Within PET-OMat-S (machine-learned potential), MoWC (R3m, No. 160) is found to have a compression modulus of 281 GPa.
ZnBeS2 (P3m1, No. 156) was studied in GGA-PBEsol, where its compression modulus equals 85 GPa.
AlCuPt (P3m1, No. 156) was studied in SevenNet-0 (machine-learned potential), where its compression modulus equals 153 GPa.
Within GGA-PBEsol, zinc-blende gallium arsenide is found to have a compression modulus of 69 GPa. As measured, it has a bulk modulus of 77 GPa (zincblende).
Within GGA-PBEsol, B4 zinc oxide is found to have a compression modulus of 147 GPa. In the lab, it shows a bulk modulus of 143 GPa (hexagonal, polycrystal, 293 K).
Within PET-OMAD-S (machine-learned potential), AlPtLi2 (F-43m, No. 216) is found to have a compression modulus of 87 GPa.
Within GGA-PBE, Mo2Ta (I4/mmm, No. 139) is found to have a compression modulus of 240 GPa.
B2 NiAl (Pm-3m) was studied in GGA-PBEsol, where its compression modulus equals 173 GPa. Experimentally, it has a bulk modulus of 158 GPa.
Ru2P (diruthenium phosphide) (Fm-3m, No. 225) was studied in PET-OMAD-S (machine-learned potential), where its compression modulus equals 228 GPa.
PtIr3 (Pm-3m, No. 221) was studied in PET-OMAD-S (machine-learned potential), where its compression modulus equals 326 GPa.
NbZrTi2N4 (P4/mmm) was studied in PET-OMat-S (machine-learned potential), where its compression modulus equals 262 GPa.
AlCuIrRu (P4mm, No. 99) was studied in r²SCAN, where its compression modulus equals 234 GPa.